Simulation summary

GaAlN2 (P3m1), -1% biaxial strain in the (11-20) plane by SevenNet-0 (machine-learned potential) -> lowest zone-center optical phonon frequency (negative if imaginary) 178.5 1/cm
intermetallic WTaAg2 (Imm2), at 6 GPa by DFT-PBEsol -> V/N 16.4 Å³ per atom
W2MoGe3Si3 (Cm), -0.75% biaxial strain in the (001) plane by DFT-PBE -> calculated bandgap 0.00 eV
LiScS2 (lithium scandium sulfide) (P-6m2) by HSE03 -> calculated Eg (direct) 1.810 eV
3R-AlCuO2, -0.8% biaxial strain in the (0001) plane by DFT-PBEsol -> cell parameter a 2.828 Å, c 16.97 Å, theoretical density 5.193 g/cm³, average nearest-neighbor distance 1.867 Å, smallest first-neighbour distance of aluminum 1.900 Å, maximum first-shell Al–neighbour separation r_max 1.900 Å; vs lab value: unstrained AlCuO2 (R-3m): a = 2.856, c = 16.94 Å (295 K, powder X-ray diffraction); unstrained AlCuO2 (rhombohedral, R-3m): density 5.104 g/cm³ (X-ray)
Ni6ZnAlC2 (P4/mmm) by MACE-MPA-0 (machine-learned potential) -> lowest zone-center optical phonon frequency (negative if imaginary) 59.88 1/cm
LiCrTiO4 (lithium chromium titanium oxide) (Imma) by DFT-PBEsol (remark: doubtful) -> mh* (harmonic average over directions) 2.763 m_0
MoTaS3Te (P3m1) by LDA (VWN) -> electronic density of states near the Fermi level (within about 0.2 eV) 0.549 states/eV per atom
wurtzite MgTe, +2% uniaxial strain along [1-100] by DFT-PBEsol -> lowest zone-center optical phonon frequency (negative if imaginary) 36.29 1/cm, ⟨ε∞⟩ 5.580, direction-averaged n(0) 2.362
ZrWSe4 (zirconium tungsten selenide), 2D form by DFT-PBEsol (remark: doubtful) -> electronic density of states near the Fermi level (within about 0.2 eV) 0.547 states/eV per atom
PbSiC2 (P63mc) by B3LYP -> calculated bandgap 2.16 eV
intermetallic K2MgMn4Sn3 (I4/mmm) by DFT-PBE -> V/N 24.8 Å³ per atom